| Crystal | Space group | System | Theory | Remark | Result | measured |
|---|---|---|---|---|---|---|
| Ca4BiTe2Br | I4/mmm, no. 139 | - | GAM | - | wavenumber of the lowest-lying optical phonon at the Brillouin zone centre (negative if imaginary) 46.35 1/cm | - |
| NbWSSe3 | P3m1 | +1.6% biaxial strain in the (0001) plane, other dimensions held | r²SCAN+D3(BJ) | - | wavenumber of the lowest-lying optical phonon at the Brillouin zone centre (negative if imaginary) 21.53 1/cm | - |
| HfVI6 | C2/m | - | HSE06+D3(BJ) | - | theoretical band gap 2.43 eV | - |
| lithium triniobate | Cm, no. 8 | at 8 GPa | r2SCAN | - | static k value 22.6 | LiNb3O8 (P21/c) at ambient pressure: static permittivity 34 |
| K2Cd2F4BrCl | I4mm, no. 107 | - | PBEsol | without LO-TO splitting | top zone-centre optical mode 424 1/cm | - |
| YZrP2 | R-3m, no. 166 | - | r2SCAN | - | wavenumber of the lowest-lying optical phonon at the Brillouin zone centre (negative if imaginary) 142.2 1/cm | - |
| wurtzite CdSe | P63mc | -1% uniaxial strain along [1-100] | LDA+SOC | - | theoretical lowest direct band-gap energy E_dir 0.184 eV | unstrained CdSe (hexagonal, P63mc): band gap 1.74 eV |
| Pt5Pd | Cmmm, no. 65 | - | PBEsol | - | E_f -0.02 eV per atom | - |
| Cs6Au2IBr3 | C2, no. 5 | - | PBEsol | - | transverse wave speed cT in a polycrystalline solid 1.058 km s⁻¹; Debye temperature derived from elastic moduli 97.10 K | - |
| LaScCS | R3m, no. 160 | - | PET-OMat-S (machine-learned potential) | - | wavenumber of the lowest-lying optical phonon at the Brillouin zone centre (negative if imaginary) 122.5 1/cm | - |
| BaPt4Ga | F-43m, no. 216 | - | MS-PBEl | - | E_f -0.44 eV per atom | - |
| Cu3VO3Te | R3m, no. 160 | - | MS2 | doubtful: it includes the strain energy of another functional's geometry | E_f -0.83 eV per atom | - |
| CdMgSe2 | P4/mmm | - | LDA | - | density of electronic states g(E) within roughly 0.2 eV on either side of the Fermi level 0.167 states/eV per atom; average Fermi velocity 3.587 10⁵ m/s | - |
| cubic zinc telluride | - | -0.8% uniaxial strain along [111] | HSE06 | - | theoretical lowest direct band-gap energy E_dir 2.224 eV | unstrained ZnTe (F-43m): band gap 2.26 eV |
| B19 MoIr | - | -1% uniaxial strain along [001] | HSE06 | - | density of electronic states g(E) within roughly 0.2 eV on either side of the Fermi level 0.513 states/eV per atom; average Fermi velocity 6.824 10⁵ m/s; strain energy per atom 2.471 meV per atom; σ (uniaxial, tension positive) -5.555 GPa | - |
| LiScC | F-43m, no. 216 | +2% uniaxial strain along [111] | PBEsol | doubtful | static k value 18.7 | - |